DFT results

r²SCAN predicts that Cu3O4 (Pm-3n, cubic) has a mean atomic volume of 10 Å3/atom.

r²SCAN predicts that Li5NCl2 (Immm) has a mean atomic volume of 15 Å3/atom.

GGA-PBE gives HoNiBC (P4/nmm, tetragonal) a mean atomic volume of 12 Å3/atom.

r²SCAN+U predicts that KNa2MnF6 (P-3, trigonal) has a mean atomic volume of 14 Å3/atom.

In experiments on Ni2P (P-62m), the volume is 11.17 Å³/atom (diffraction). GGA-PBE predicts that hexagonal dinickel phosphide has a mean atomic volume of 11 Å3/atom.

r²SCAN gives KTaV2O8 (R-3, rhombohedral) (NM calculation) a mean atomic volume of 15 Å3/atom.

r²SCAN gives CaV5O11 (P-1) a mean atomic volume of 12 Å3/atom.

r²SCAN gives MnIr3 (Pm-3m, cubic) a mean atomic volume of 14 Å3/atom.

r²SCAN+rVV10 gives AcTe2S (Cmcm, orthorhombic) a mean atomic volume of 30 Å3/atom.

r²SCAN predicts that NaBiGe2O6 (R3, rhombohedral) has a mean atomic volume of 11 Å3/atom.

r²SCAN predicts that Cs2NiSb2 (Pnma) has a mean atomic volume of 40 Å3/atom.

GGA-PBE gives LaAuO (R-3m, rhombohedral) a mean atomic volume of 22 Å3/atom.

GGA-PBE gives ScIn (Pm-3m, cubic) a mean atomic volume of 23 Å3/atom.

r²SCAN predicts that Li3Rh3O8 (R-3m, rhombohedral) has a mean atomic volume of 11 Å3/atom.

r²SCAN+U predicts that MgCoB2O5 (P-1, triclinic) has a mean atomic volume of 10 Å3/atom.

HSE gives Pb2Cl3F (Fdd2, orthorhombic) a mean atomic volume of 28 Å3/atom.

Experiment gives CdF2 (Fm-3m) a volume of 13.03 Å³/atom (diffraction). HSE gives fluorite CdF2 (Fm-3m) a mean atomic volume of 13 Å3/atom.

r²SCAN predicts that Bi2S11 (P-1, triclinic) has a mean atomic volume of 28 Å3/atom.

r²SCAN gives CaTmNiGe3 (P6/mmm, hexagonal) a mean atomic volume of 20 Å3/atom.

r²SCAN+U predicts that CoFe2O2F4 (P21, monoclinic) has a mean atomic volume of 11 Å3/atom.

r²SCAN+rVV10 gives Be2Al2S5 (C2/c, monoclinic) a mean atomic volume of 16 Å3/atom.

Experimentally, CrNbF6 (I4/mmm) has a volume of 16.22 Å³/atom (293 K, diffraction). r²SCAN+rVV10 predicts that CrNbF6 (P-1, triclinic) has a mean atomic volume of 13 Å3/atom.

r²SCAN gives Ba2ZrSnO6 (P4/mmm) a mean atomic volume of 14 Å3/atom.

r²SCAN+rVV10 predicts that spinel mercury thiochromite has a mean atomic volume of 19 Å3/atom.

r²SCAN+rVV10 predicts that V5F12 (P-1, triclinic) has a mean atomic volume of 12 Å3/atom.

r²SCAN+rVV10 gives BaNiF6 (barium hexafluoronickelate(IV)) (R-3m, rhombohedral) a mean atomic volume of 13 Å3/atom.

r²SCAN predicts that ThFeB4 (P4/mmm, tetragonal) has a mean atomic volume of 11 Å3/atom.

As measured, Li2S (Fm-3m) has a volume of 15.62 Å³/atom (diffraction). r²SCAN gives anticotunnite dilithium sulfide a mean atomic volume of 14 Å3/atom.

In the lab, KSnAs (P63mc) shows a volume of 31.21 Å³/atom (diffraction). r²SCAN gives KSnAs (P63mc, hexagonal) a mean atomic volume of 32 Å3/atom.

Experiment gives TlAgTe2 (I-4m2) a volume of 29.23 Å³/atom (diffraction). GGA-PBE predicts that TlAgTe2 (I-4m2, tetragonal) has a mean atomic volume of 34 Å3/atom.

GGA-PBE gives TaNbB2 (Amm2, orthorhombic) a mean atomic volume of 11 Å3/atom.

r²SCAN predicts that Ba2MnSb2O (I-4m2, tetragonal) has a mean atomic volume of 30 Å3/atom.